Computed values

| compound | symmetry | case | method | remark | result | measured |
|---|---|---|---|---|---|---|
| ordered MgMnSe<sub>0.5</sub>Te<sub>1.5</sub> | #115 | - | HSE06 | not the ground state; without LO-TO splitting | ω<sub>max</sub>(Γ) 295 cm⁻¹ | - |
| ordered Cd<sub>0.5</sub>Zn<sub>0.5</sub>Te | #25 | (001) plane strained biaxially by +1% | RS-DDH | - | calculated band gap E<sub>g</sub> 1.68 eV | - |
| MgScNS | #123 | - | PBEsol | - | bulk modulus K 125 GPa | - |
| AlNiF<sub>6</sub> | #148 | lattice fixed to that of CrNiF<sub>6</sub> | LAK | - | magnetic moment per atom 0.38 μB per atom | - |
| KHI<sub>2</sub> | #166 | - | r²SCAN+D3(BJ) | - | softest optical mode frequency at q = 0 (negative if unstable) 42.12 cm⁻¹; mean electronic dielectric constant ε<sub>∞</sub> 2.719; zero-frequency electronic refractive index (directional average) 1.649; Δn (n<sub>e</sub> − n<sub>o</sub>) 0.385 | - |
| Co2Pt2Al | C2/m | - | PBEsol | without LO-TO splitting | ω<sub>max</sub>(Γ) 341 cm⁻¹ | - |
| CuNb2S5O | P1 | - | HSE12s | - | N(E) within ~0.2 eV of E<sub>F</sub> 0.196 states/eV per atom | - |
| ordered FrK<sub>3</sub>Te<sub>1.5</sub>Se<sub>0.5</sub> | #42 | lattice fixed to that of Fr<sub>2</sub>Rb<sub>6</sub>Te<sub>3</sub>Se | HSE06 | - | calculated minimum direct band gap 2.348 eV | - |
| BaMgSe2 | P63/mmc | - | SG4 | - | isotropic shear modulus μ (Hill approximation) 24.27 GPa; Young's modulus E in the Hill approximation 62.56 GPa; C11 74.00 GPa; C12 36.18 GPa; C13 32.29 GPa | - |
| HgZn3Se4 | R3m | - | PET-OMat-S (machine-learned potential) | - | volume 25.3 A^3/atom | - |
| Ca<sub>3</sub>Bi<sub>2</sub> | #148 | - | mBEEF | doubtful: it includes the strain energy of another functional's geometry | formation enthalpy -0.91 eV atom⁻¹ | Ca3Bi2 (phase not stated): formation enthalpy -126 kcal/mol, or -1.093 eV/atom (298 K) |
| ordered NaLi<sub>2</sub>P<sub>0.5</sub>Sb<sub>0.5</sub> | #25 | - | HISS+SOC | - | calculated band gap E<sub>g</sub> 1.30 eV | - |
| Cu<sub>2</sub>ZnAl<sub>2</sub>Se<sub>5</sub> | #8 | - | HSE06 | - | calculated minimum direct band gap 1.702 eV | - |
| PdTeIBr | #11 | - | LDA | doubtful: it includes the strain energy of another functional's geometry | formation enthalpy -0.56 eV atom⁻¹ | - |
| KRuO<sub>3</sub> | #11 | - | r²SCAN | - | N(E) within ~0.2 eV of E<sub>F</sub> 0.329 states/eV per atom; spin polarization ratio near the Fermi energy 99.96 %; maximum local spin moment 0.493 μ_B | - |
| CsPbTlCl<sub>6</sub> | #149 | - | evGW@r²SCAN | - | calculated band gap E<sub>g</sub> 5.25 eV | - |
| ordered Bi<sub>2</sub>Se<sub>0.5</sub>Te<sub>2.5</sub> | #166 | - | optB88-vdW | - | calculated band gap E<sub>g</sub> 0.33 eV | - |
| ordered Al<sub>0.5</sub>Ga<sub>0.5</sub>P<sub>0.375</sub>As<sub>0.5</sub>Sb<sub>0.125</sub> | #6 | - | HSE06 | - | formation enthalpy -0.51 eV atom⁻¹ | - |
| Ga<sub>3</sub>Al<sub>2</sub>AsBi<sub>4</sub> | #44 | - | HSE06 | - | volume 30.0 A^3/atom | - |
| ZrSi<sub>2</sub>C<sub>3</sub> | #44 | +3% uniaxial deformation along [010], cell otherwise fixed | PBEsol | - | softest optical mode frequency at q = 0 (negative if unstable) 168.6 cm⁻¹ | - |
| La2AuAg3 | Pmm2 | - | OFR2 | - | N(E) within ~0.2 eV of E<sub>F</sub> 0.816 states/eV per atom | - |
| FrLiMgTeSe | #20 | - | HLE17 | - | calculated minimum direct band gap 3.296 eV | - |
| W | Pm-3n | -0.75% biaxial strain in the (001) plane | mBEEF | - | N(E) within ~0.2 eV of E<sub>F</sub> 0.295 states/eV per atom; E<sub>strain</sub> 4.366 meV per atom; average in-plane stress (tensile positive) -5.727 GPa | - |
| WIrCu | #129 | - | PBEsol | - | softest optical mode frequency at q = 0 (negative if unstable) 61.11 cm⁻¹; basal-plane ρ<sub>e</sub>-ph at 300 K 11.60 uOhm cm; phonon-limited resistivity along the c axis at 300 K 29.62 uOhm cm; electron-phonon mass enhancement parameter λ 0.423; 300 K electron mean free path 5.751 nm | - |
| TiIn<sub>6</sub> | #225 | - | MACE-MPA-0 (machine-learned potential) | - | longitudinal wave speed c<sub>L</sub> in a polycrystal 3.239 km s⁻¹; transverse wave speed c<sub>T</sub> in a polycrystalline solid 1.667 km s⁻¹; Debye temperature from elastic constants 191.5 K | - |
| Pb3HgTe4 | C2/m | - | r²SCAN | - | ⟨d<sub>NN</sub>⟩ (Hg site, 6-fold coordination) 3.135 Å | - |
| HgZnTe2 | P-4m2 | -1.5% biaxial strain in the (001) plane | PET-OMat-S (machine-learned potential) | - | E<sub>strain</sub> 2.086 meV per atom; average in-plane stress (tensile positive) -0.686 GPa | - |
| Cu<sub>2</sub>InBS<sub>4</sub> | #82 | - | r²SCAN | - | volume 17.5 A^3/atom | - |
| CaMgSe<sub>2</sub> | #166 | - | r²SCAN | - | unit cell dimension a 4.034 Å; c-axis lattice parameter 19.77 Å; crystal density 3.975 g/cm^3; nearest-neighbor distance averaged over all atoms 2.815 Å | - |
| RbHS | #63 | under an applied pressure of 3 GPa | PBEsol | - | calculated minimum direct band gap 3.147 eV | - |
| YMoN<sub>3</sub> | #63 | - | r²SCAN | - | effective mass of electrons 0.86 mₑ | - |
| ZnSnP<sub>2</sub> | #115 | (001) plane strained biaxially by +1% | HSE06 | - | calculated minimum direct band gap 1.339 eV | unstrained ZnSnP2 (chalcopyrite, I-42d): band gap 1.6 eV |